Computed values

With HSE06@PBE, we obtain for TaNbO5 (Pm) a calculated max. energy gap near EF of 3.747 eV and a calculated gap between the highest occupied and lowest unoccupied levels of 3.747 eV. Calculations on a neutral Se vacancy (site 2 of 3) in WMoSSe3 (P3m1) (cell size N_atoms = 24) with r²SCAN+D3(BJ) yield a calculated max. energy gap near EF of 0.693 eV and a calculated gap between the highest occupied and lowest unoccupied levels of 0.693 eV. Calculations on a neutral O vacancy (3-fold site) in M'-type yttrium tantalate (cell size N_atoms = 24) with DFT (PBE) yield a calculated max. energy gap near EF of 2.792 eV and a calculated gap between the highest occupied and lowest unoccupied levels of 1.050 eV. Experimentally, YTaO4 (P2/c) has an optical gap of 5.1 eV (at an unstated temperature, from absorption and luminescence, on a powder). With HSE06@PBE, we obtain for neutral antisite C on the Si sublattice (site 2 of 2) in PbSi2C3 (P63mc) (cell size N_atoms = 36) a calculated max. energy gap near EF of 1.114 eV and a calculated gap between the highest occupied and lowest unoccupied levels of 1.114 eV.